Formula  Symmetry  System  Functional  Remark  Result  experiment
rhombohedral MoS2  -  atomically thin sheet, number of layers: 3  DFT-LDA  doubtful  ionisation energy 5.36 eV  MoS2 (2H monolayer, P63/mmc): ionisation energy = 6.02 eV (monolayer, UPS)
(11-20)-oriented AgHf2N3 surface  R-3m, #166  9.8 Å thin film  GGA-PBE  -  electron affinity 2.63 eV  -
WMoSe4  C2/m  sheet, 2 layers  PBE+D3(BJ)  -  ionisation energy 4.99 eV  -
B6Mg2W  P6/mmm, #191  substitutional Cd on the Mg site, substituted fraction x = 1/8  GGA-PBEsol  -  a-axis lattice constant 3.017 angstrom; c 10.60 angstrom; average distance from the dopant site to its 12 nearest neighbors 2.565 angstrom; lattice volume change on a per-atom basis 1.478 %  -